Simulation summary

Compound	Space group	Case	Theory	Remark	Volume [Å³ per atom]	expt.
GaAl<sub>3</sub>As<sub>2</sub>PSb	Pm, no. 6	-	BEEF-vdW	-	25	-
RbNa<sub>2</sub>SbO<sub>4</sub>	I-42m, no. 121	(001) in-plane biaxial strain of +2%	r2SCAN	-	17	-
Ti<sub>2</sub>AlSi	P4/mmm, no. 123	-	HSE12	-	15	-
In5GaP2Bi4	C2	-	PET-OMat-S (machine-learned potential)	-	34	-
Hg<sub>2</sub>Zn<sub>2</sub>Se<sub>3</sub>Te	Cm, no. 8	(001) in-plane biaxial strain of +1.2%	r2SCAN	-	28	-
MgZn2Se2Te	Cm	-	PET-OMAD-S (machine-learned potential)	-	26	-
TiCu<sub>5</sub>	F-43m, no. 216	-	EAM (force field)	-	13	-
Mn<sub>2</sub>CoZn	P4mm, no. 99	at a pressure of 2.5 GPa	PBEsol	doubtful	11	-
tetragonal SrRuO<sub>3</sub>	I4/mcm, no. 140	+2% [001] uniaxial strain	PBEsol	-	12	unstrained SrRuO3 (Pnma): volume = 12.08 Å³/atom (diffraction)
KAuTe	F-43m	-	PBEsol	-	28	KAuTe (P63/mmc): volume = 30.36 Å³/atom (diffraction)
ZrTe2	R-3m	at 1.5 GPa	SCAN+rVV10	-	30	-
InSeF	C2/m	-	rVV10	-	22	-
Ti3Al	P63/mmc	-	LDA	-	16	volume = 16.72 Å³/atom (300 K, diffraction)
FePdNi<sub>4</sub>	F-43m, no. 216	-	PBEsol	-	12	-
VMoCu<sub>2</sub>Al<sub>2</sub>	P4mm, no. 99	-	OFR2	-	14	-
LaAgCdSb<sub>2</sub>	P3m1, no. 156	-	optB88-vdW	-	30	-
Ti<sub>2</sub>InB<sub>6</sub>	R-3m, no. 166	-	r2SCAN	-	9	-
Hf<sub>3</sub>Ta<sub>3</sub>Sn<sub>2</sub>	R32, no. 155	-	PBEsol	-	20	-
CsCdBi	P4/nmm, no. 129	-	SevenNet-0 (machine-learned potential)	doubtful: it relaxed to a cell whose proportions differ from the given one's by over 8%	42	-
Zr<sub>3</sub>ZnPtNiAl<sub>3</sub>	P-6, no. 174	-	MACE-MPA-0 (machine-learned potential)	-	17	-
Au<sub>2</sub>Ga<sub>2</sub>GeO<sub>6</sub>	C2/m, no. 12	at a pressure of 9 GPa	r2SCAN	-	12	-
MgZnO<sub>2</sub>	P4/mmm, no. 123	+3% [110] uniaxial strain	r2SCAN	-	10	-
AuAlSe2	R-3m	-	MS-PBEl	-	23	-
Li<sub>2</sub>MgH<sub>4</sub>	I4/mmm, no. 139	-	PBEsol	-	10	-